Task: estimate the r²SCAN+rVV10 result for Br2 Cl2 Re1 (Cmmm, #65).
Answer: net spin moment 0.0 μ_B/atom

Q: What does r2SCAN give for Fe5 Pd1 (F-43m, #216)?
A: The volumetric mass density is 8.30 g cm⁻³, the energy relative to the most stable decomposition products is 168 meV atom⁻¹, the energy of cohesion is 4.45 eV atom⁻¹ and the N(E<sub>F</sub>) is 0.79 per eV per atom.

Q: What does r2SCAN give for Cu2 Ge2 Zn1 (R-3m, #166)?
A: The volumetric mass density is 6.82 g cm⁻³, the energy relative to the most stable decomposition products is 35 meV atom⁻¹, the energy of cohesion is 3.42 eV atom⁻¹ and the N(E<sub>F</sub>) is 0.14 per eV per atom.

Task: estimate the r2SCAN result for ordered Ge<sub>0.5</sub>Si<sub>0.5</sub>O<sub>2</sub>(011) (P2/c, #13).
Answer: surface energy 1.5 J/m2

Q: What does r2SCAN give for Ta2PtSn3 (P4/mmm)?
A: The volumetric mass density is 11.59 g cm⁻³, the energy relative to the most stable decomposition products is 763 meV atom⁻¹ and the energy of cohesion is 4.76 eV atom⁻¹.

Task: estimate the r2SCAN result for Ti4MnAl3 (P4/mmm).
Answer: largest site-resolved magnetic moment 3.68 μB, net magnetization 0.01 T, magnitude of the spin polarization at the Fermi level 30 % and energy of the lowest non-ferromagnetic order relative to the ferromagnetic state 75 meV per magnetic atom

Q: What does PBEsol give for Al16 Fe4 Nb3 Ti1 (P4/mmm, #123)?
A: The modulus of rigidity (G) is 92 GPa and the Young's modulus (Y) is 225 GPa.

Q: What does r2SCAN give for Ga8 Mn2 Pd1 (P4/mmm, #123)?
A: The formation energy is -0.2 eV atom⁻¹.

Task: estimate the r²SCAN+rVV10 result for NiAs-type AlP (P63/mmc).
Answer: cell volume per atom 16 A^3/atom

Task: estimate the HSE06 result for Sc2VTe4 (Cm).
Answer: calculated bandgap energy 0.9 eV

Task: estimate the r2SCAN result for Al1 Fe16 Si11 Ti4 (I4/mmm, #139).
Answer: formation energy -0.4 eV atom⁻¹

Q: What does HSE06 give for Mo1 N2 Sr1 (Pna2<sub>1</sub>, #33)?
A: The calculated bandgap energy is 0.7 eV.

Task: estimate the r²SCAN+U result for Co1 Cs1 O2 (Fdd2, #43).
Answer: net spin moment 0.0 μ_B/atom

Q: What does HSE06 give for MnO2 (I4/m)?
A: The calculated smallest valence-to-conduction band separation at the same k-point is 3.15 eV and the volumetric mass density is 4.34 g cm⁻³.
In the lab, it shows a density of 4.21 g/cm³ (α). In the lab, MnO2 (P42/mnm) shows a band gap of 0.26 eV (powder).

Q: What does r²SCAN+U give for FeRuO4 (I41md)?
A: The formation energy is -1.4 eV atom⁻¹.

Q: What does HSE06 give for Fe6 O19 Ta4 (P-31m, #162)?
A: The calculated bandgap energy is 3.6 eV.